DFT results

rhombohedral Cd4SSeTe2 (space group R3m, #160), +1% biaxial strain in the (0001) plane by HSE06 (remark: without LO-TO splitting) -> highest-frequency Γ mode without LO–TO splitting 267 cm^-1
BaCaAs2 (space group P-6m2), +2% uniaxial strain along [1-100], other dimensions held by PET-OMat-S+D3(BJ) (machine-learned potential) (remark: without LO-TO splitting) -> highest-frequency Γ mode without LO–TO splitting 208 cm^-1
orthorhombic Al3GaInAs5 (space group Imm2, #44) by PBEsol (remark: without LO-TO splitting) -> highest-frequency Γ mode without LO–TO splitting 375 cm^-1
monoclinic ZrS2Br2 (space group C2/m, #12), +2% biaxial strain in the (001) plane by r²SCAN+D3(BJ) (remark: without LO-TO splitting) -> highest-frequency Γ mode without LO–TO splitting 555 cm^-1
rhombohedral BSiPN4 (space group R3, #146), +4.5% biaxial strain in the (10-10) plane, other dimensions held by r2SCAN (remark: without LO-TO splitting) -> highest-frequency Γ mode without LO–TO splitting 1201 cm^-1
NbCo4Ag (space group F-43m) by HSE06 (remark: doubtful: the result may have an error that comes from the set-up or the analysis; without LO-TO splitting) -> highest-frequency Γ mode without LO–TO splitting 349 cm^-1
stannite HgCu2GeS4, -1% biaxial strain in the (110) plane by PBEsol (remark: without LO-TO splitting) -> highest-frequency Γ mode without LO–TO splitting 374 cm^-1
Li4AgCl5 (space group R3m), on the lattice of Li4AgBr5 by r2SCAN (remark: without LO-TO splitting) -> highest-frequency Γ mode without LO–TO splitting 347 cm^-1
cubic PoO2 (space group Fm-3m, #225), +2% biaxial strain in the (001) plane by PET-MAD-S 1.6+D3(BJ) (machine-learned potential) (remark: without LO-TO splitting) -> highest-frequency Γ mode without LO–TO splitting 469 cm^-1
tetragonal InZn2Ti3 (space group P4/mmm, #123) by SevenNet-0 (machine-learned potential) (remark: without LO-TO splitting) -> highest-frequency Γ mode without LO–TO splitting 233 cm^-1
rhombohedral AlSc2Y2N5 (space group R-3m, #166) by PET-OMat-S (machine-learned potential) (remark: without LO-TO splitting) -> highest-frequency Γ mode without LO–TO splitting 627 cm^-1
orthorhombic In4Sr3 (space group Immm, #71) by HSE06 (remark: without LO-TO splitting) -> highest-frequency Γ mode without LO–TO splitting 165 cm^-1
rhombohedral Ga4InP4Sb (space group R3m, #160) by r2SCAN (remark: without LO-TO splitting) -> highest-frequency Γ mode without LO–TO splitting 378 cm^-1
tetragonal InAgMg2Se4 (space group I-42m, #121), at 1 GPa by r2SCAN (remark: without LO-TO splitting) -> highest-frequency Γ mode without LO–TO splitting 288 cm^-1
BeMg3Se4 (space group I-42m) by r2SCAN (remark: without LO-TO splitting) -> highest-frequency Γ mode without LO–TO splitting 451 cm^-1
monoclinic SnMgCu2SSe3 (space group Cm, #8), on the lattice of Cu2CdSnSSe3 by MACE-MPA-0 (machine-learned potential) (remark: without LO-TO splitting) -> highest-frequency Γ mode without LO–TO splitting 280 cm^-1
triclinic V2CuO6 (space group P-1, #2), +1% uniaxial strain along [001] by PBEsol (remark: without LO-TO splitting) -> highest-frequency Γ mode without LO–TO splitting 946 cm^-1
monoclinic VP4 (space group C2/c, #15), -2.4% biaxial strain in the (100) plane, other dimensions held by r2SCAN (remark: without LO-TO splitting) -> highest-frequency Γ mode without LO–TO splitting 523 cm^-1
CdSnSe (space group P3m1) by r2SCAN (remark: without LO-TO splitting) -> highest-frequency Γ mode without LO–TO splitting 138 cm^-1
rhombohedral Rh5Mg (space group R32, #155), at 3 GPa by PET-OMAD-S (machine-learned potential) (remark: without LO-TO splitting) -> highest-frequency Γ mode without LO–TO splitting 340 cm^-1
hexagonal AlHf2 (space group P-62m, #189) by r2SCAN (remark: without LO-TO splitting) -> highest-frequency Γ mode without LO–TO splitting 331 cm^-1
rhombohedral MnV3Hf2 (space group R-3m, #166) by PET-OMat-S (machine-learned potential) (remark: without LO-TO splitting) -> highest-frequency Γ mode without LO–TO splitting 314 cm^-1
spinel CdIn2O4 (space group Fd-3m), +1% biaxial strain in the (110) plane by PBEsol (remark: without LO-TO splitting) -> highest-frequency Γ mode without LO–TO splitting 572 cm^-1
tetragonal Zn5STe4 (space group I-4, #82) by LDA (remark: without LO-TO splitting) -> highest-frequency Γ mode without LO–TO splitting 301 cm^-1
orthorhombic AlZn2NO2 (space group Cmc21, #36) by PBEsol (remark: without LO-TO splitting) -> highest-frequency Γ mode without LO–TO splitting 763 cm^-1
orthorhombic TiO2 (space group Pmmn, #59) by PBEsol (remark: doubtful; without LO-TO splitting) -> highest-frequency Γ mode without LO–TO splitting 699 cm^-1 [measured: TiO2 (rutile, P42/mnm): highest zone-centre phonon 826 cm⁻¹ (Raman)]
orthorhombic Sn2Hf (space group Cmcm, #63), -2.25% biaxial strain in the (001) plane by MACE-MPA-0 (machine-learned potential) (remark: without LO-TO splitting) -> highest-frequency Γ mode without LO–TO splitting 180 cm^-1
SrAgAs (space group P63/mmc) by LDA (remark: without LO-TO splitting) -> highest-frequency Γ mode without LO–TO splitting 192 cm^-1
γ''-Ni3Nb (space group I4/mmm, #139), +1% uniaxial strain along [001] by r2SCAN (remark: without LO-TO splitting) -> highest-frequency Γ mode without LO–TO splitting 244 cm^-1
tetragonal SnPdCa (space group P4/nmm, #129) by r2SCAN (remark: without LO-TO splitting) -> highest-frequency Γ mode without LO–TO splitting 187 cm^-1
tetragonal Tl2VF4 (space group I4/mmm, #139), +1.6% biaxial strain in the (001) plane by r2SCAN (remark: without LO-TO splitting) -> highest-frequency Γ mode without LO–TO splitting 414 cm^-1
tetragonal HgMgTe2 (space group P-4m2, #115), -0.5% biaxial strain in the (001) plane by PBEsol (remark: without LO-TO splitting) -> highest-frequency Γ mode without LO–TO splitting 252 cm^-1